Compound & Space group & System & Method & Result & measured \\
\hline
Ag$_2$VPO$_6$ & C2/m, no. 12 & (100)-plane biaxial strain: +1% & HLE17 & calculated min. direct gap 2.086 eV & - \\
CaSbO$_3$ & R$\bar{3}$, no. 148 & - & mBEEF & calculated min. direct gap 2.313 eV & - \\
PtS$_2$O$_8$ & C2/m, no. 12 & - & HSE06 & calculated min. direct gap 3.719 eV & - \\
HfSiGe$_2$O$_8$ & C2/m, no. 12 & - & HSEsol & calculated min. direct gap 4.264 eV & - \\
stannite Cu2CdSiTe4 & I-42m & +1.2% biaxial strain in the (110) plane & HSE06 & calculated min. direct gap 1.206 eV; hole effective mass (harmonic mean over directions) 0.244 m0; strain energy 2.321 meV/atom; mean in-plane normal stress in the tension-positive convention 1.253 GPa & - \\
CS2 & Pnma & at 2 GPa & DD-RSH-CAM & calculated min. direct gap 4.809 eV & - \\
ordered CdS$_{0.2}$Se$_{0.2}$Te$_{0.6}$ & R3m, No. 160 & - & SCAN & calculated min. direct gap 0.434 eV & - \\
AgGa$_2$PSe$_2$ & I$\bar{4}$m2, no. 119 & (001)-plane biaxial strain: +0.5% & r²SCAN & calculated min. direct gap 0.704 eV & - \\
MgSiO3 post-perovskite & Cmcm & -3% biaxial strain in the (001) plane, other dimensions held & r²SCAN & calculated min. direct gap 6.806 eV & unstrained MgSiO3 (enstatite, Pbca): band gap = 8.8 eV (300 K, normal-incidence specular reflectance) \\
Mg$_2$RuH$_6$ & Fm$\bar{3}$m, no. 225 & [111] axis strained by +2%, remaining dimensions unchanged & HSE06 & calculated min. direct gap 4.530 eV; strain energy 1.296 meV/atom; applied uniaxial stress (σ > 0 for tension) 2.965 GPa & - \\
C$_{12}$H$_{14}$N$_2$O$_2$S$_4$ & P2$_1$/c, no. 14 & - & HSE06+D3 & calculated min. direct gap 2.234 eV & - \\
In$_2$Ga$_3$As$_5$ & Imm2, no. 44 & (001)-plane biaxial strain: +1% & revPBE0 & calculated min. direct gap 1.254 eV & Ga0.6In0.4As (alloy, F-43m): band gap = 0.9 eV (polycrystal, direct, n-type, extrapolated to 0 K, optical absorption) \\
C$_2$N$_2$S$_2$Se & Pnma, no. 62 & under 1.5 GPa pressure & DD-RSH-CAM & calculated min. direct gap 4.309 eV & - \\
PPbF$_7$ & P$\bar{1}$, no. 2 & - & GW (G₀W₀@PBEsol) & calculated min. direct gap 8.492 eV & - \\
ZrN$_2$O$_6$F$_2$ & P$\bar{3}$m1, no. 164 & - & r2SCAN+D3(BJ) & calculated min. direct gap 2.965 eV & - \\
Na$_6$Si$_2$O$_7$ & P2/c, no. 13 & +2% equibiaxial strain in (001), other strain components zero & HSE06 & calculated min. direct gap 4.943 eV & - \\
Sr4Al6O12S & I-43m & - & HSE06 & calculated min. direct gap 4.481 eV & - \\
Li$_3$VO$_4$ & C2/m, no. 12 & - & GW (G₀W₀@r2SCAN) & calculated min. direct gap 2.442 eV & Li3VO4 (Pmn21): optical gap = 3.87 eV (single crystal, UV-visible transmission edge) \\
CsLiZnS2 & I-4m2 & - & PBEsol & calculated min. direct gap 2.619 eV & - \\
GaSiO3 & P-31m & +1.5% shear strain between [1-100] and [0001] & HSE12 & calculated min. direct gap 5.865 eV & - \\
Li5NBr2 & Immm & -1.5% biaxial strain in the (001) plane & DD-RSH-CAM & calculated min. direct gap 4.656 eV & - \\
Cs$_3$SF & Pm$\bar{3}$m, no. 221 & in the Rb$_3$SF lattice & HSE06 & calculated min. direct gap 3.538 eV; median optical transition energy E$_{med}$ 8.511 eV & - \\
HfTi2SnS8 & P3m1 & - & r²SCAN & calculated min. direct gap 0.750 eV & - \\
ZrTiO$_4$ & P$\bar{4}$2$_1$m, no. 113 & [001] axis strained by +2%, remaining dimensions unchanged & r2SCAN+rVV10 & calculated min. direct gap 2.729 eV & unstrained ZrTiO4 (alloy, Pbcn): band gap = 3.65 eV (diffuse reflectance at room temperature) \\